At the optB88-vdW level, MnPdP (P-62m) (remark: not the ground state) shows a total magnetic moment per atom of 1.19 μB per atom.
Measurements on unstrained InTe (Fm-3m) find a volume of 29.22 Å³/atom (diffraction). At the PET-MAD-S 1.6 (machine-learned potential) level, InTe (Fm-3m) (+2% uniaxial strain along [110]) shows an atomic volume of 30.5 Å³ per atom.
At the HSE06+D3 level, YOCl (R-3m) shows a bulk modulus B of 37 GPa.
According to PET-OMAD-S (machine-learned potential), AuCuBr6 (R-3, no. 148) has an atomic volume of 26.1 Å³ per atom.